Compound	Symmetry	System	Functional	Remark	Result	measured
Na₂SeO₄	#70	neutral point defect Vac_{Na}, 28-site supercell, all Δμ = 0 relative to the elemental phases	PBEsol	doubtful: it includes the strain energy of another functional's geometry	formation enthalpy 5.09 eV	-
α-PbO2-type GeO₂	-	(100)-oriented surface, 4.3 Å slab	PBEsol	-	surface energy γ 1.49 J m⁻²	-
GaAlAsSb	#156	(112̄0)-oriented surface, 4.2 Å slab	HSE06	-	calculated minimum direct band gap 2.285 eV	-
B₂NP	#160	neutral point defect Vac_{N}, 28-site supercell, all Δμ = 0 relative to the elemental phases	LDA	doubtful: it includes the strain energy of another functional's geometry	formation enthalpy 3.12 eV	-
ZrTaNb₂N₄	#156	point defect Ti_{Ta}, 1 of 4 replaced	PBEsol	-	lattice constant a 2.995 Å; cell parameter along the c axis 10.98 Å; average bond length at the dopant site (6 nearest neighbors) 2.181 Å; change in cell volume per atom -0.575 %	-
HfTiGe₂	#38	(010)-oriented surface, 7.5 Å slab	LDA	-	vacuum work function 4.12 eV	-
GeSiO₄	#20	-	PBE	doubtful: it includes the strain energy of another functional's geometry	heat of formation -2.15 eV per atom	-
LiMnAs	#129	-	PBEsol	not the ground state	electronic DOS in a window of about ±0.4 eV centered on the Fermi energy 0.621 states/eV per atom; spin polarization near the Fermi level -26.37 %; maximum spin magnetic moment on a single atom 1.677 Bohr magnetons	LiMnAs (tetragonal, antiferromagnetic, P4/nmm): ordered moment 3.72 μB (for Mn, 1.6 K, neutron powder diffraction)